First-principles data

Task: estimate the PBE0 result for FePS3 in C2/m, no. 12 (based on the r²SCAN-rVV10 crystal structure).
Answer: calculated minimum direct band gap 3.45 eV

Q: What does rVV10 give for orthorhombic Ag2SO4 in Fddd, no. 70?
A: The calculated minimum direct band gap is 1.19 eV.

Q: What does r2SCAN0 give for zincblende MgS?
A: The calculated minimum direct band gap is 5.64 eV.

Task: estimate the QSGW with the vertex result for rhombohedral BiI3 in R-3, no. 148 (based on the r²SCAN-rVV10 crystal structure).
Answer: calculated minimum direct band gap 3.66 eV
In experiments on BiI3 (R-3), the smallest direct gap is 1.96 eV (single crystal, spectroscopic ellipsometry).

Q: What does DD-RSH-CAM with spin-orbit coupling give for Ga2Na2GeS6 in Fdd2, no. 43 (structure from r2SCAN relaxation)?
A: The calculated minimum direct band gap is 4.84 eV.
Measurements on it find a band gap of 3.29 eV (orthorhombic).

Task: estimate the QSGW with the vertex result for hexagonal Na3Sb in P6_3/mmc, no. 194 (based on the r²SCAN-rVV10 crystal structure).
Answer: calculated minimum direct band gap 1.62 eV
Experimentally, it has a band gap of 1.1 eV (α).

Task: estimate the vdW-DF-cx result for ZnBi2B2O7 in Pba2, no. 32.
Answer: calculated minimum direct band gap 2.64 eV

Task: estimate the B3LYP result for alpha-KHF2 in I4/mcm.
Answer: calculated minimum direct band gap 9.31 eV